First-principles data

Ga2SeTe2 (space group #44), +2.25% strain along the [100] axis, no transverse cell relaxation by HSE06 hybrid DFT -> calculated band gap Eg 1.90 eV; vs experimental value: unstrained Ga2SeTe2 (defect zincblende, vacancies without long-range order, F-43m): band gap = 1.27 eV (optical transmission and reflectance)
CuHf2Sb3 (space group #115) by r2SCAN meta-GGA -> enthalpy of formation -0.39 eV atom⁻¹
Au2ZnSiS3Se (space group #8) by r²SCANh -> calculated band gap Eg 1.88 eV
La2Ni4Sb2CN (space group #12), uniaxially strained by -0.75% along [010] by r2SCAN meta-GGA -> atomic volume 16.6 Å^3/atom
Cr5Co (space group #65) by MACE-MPA-0 (machine-learned potential) (remark: not the ground state) -> atomic volume 11.6 Å^3/atom
NiAs-type BaO (space group P63/mmc), at 8 GPa by TASK (remark: doubtful) -> directionally averaged hole effective mass (harmonic mean) 1.058 m_e
Pt4S (space group #114) by HSE06 hybrid DFT -> DOS near EF (about ±0.2 eV) 0.230 states/eV per atom
Ta2TiMoSi4 (space group #25) by HSE06 hybrid DFT -> calculated band gap Eg 0.00 eV
Ga3Al2N4P (space group #160), uniaxially strained by +1.2% along [0001] by r2SCAN meta-GGA -> DOS near EF (about ±0.2 eV) 0.062 states/eV per atom, ΔE vs. the undeformed cell 1.691 meV/atom, applied uniaxial stress (σ > 0 for tension) 3.847 GPa
Au2CdSiS2Se2 (space group #5) by DFT (PBEsol) -> calculated smallest direct gap 0.788 eV
MnTiSb2 (space group #164), 120° spin spiral by r2SCAN meta-GGA -> DOS near EF (about ±0.4 eV) 0.541 states/eV per atom, highest spin moment of any atom 3.910 μB
PbFBr (space group #63), relaxed from Cmcm by rVV10 -> bulk elastic modulus 23 GPa
KAgHgS2 (space group C2/m) by r2SCAN meta-GGA -> enthalpy of formation -0.58 eV atom⁻¹
ordered CuBS1.5Se0.5 (space group #7) by r2SCAN meta-GGA -> photon energy at which the absorption coefficient reaches 10 μm⁻¹ 3.051 eV, power reflection coefficient at 589 nm 26.77 %, index of refraction n for 589 nm light 3.144, imaginary part of the refractive index at 589 nm 0.002, index of refraction n for 193 nm light 2.600, imaginary part of the refractive index at 193 nm 1.159
MoP (molybdenum phosphide) (space group #187), biaxial ε∥ = +1%, (11-20) plane by PBEsol+DMFT -> calculated band gap Eg 0.00 eV; vs experimental value: unstrained MoP (P-6m2): band gap = 0 eV (a metal, no gap)
TaSn2 (space group P6422) by DFT (PBEsol) -> enthalpy of formation -0.01 eV atom⁻¹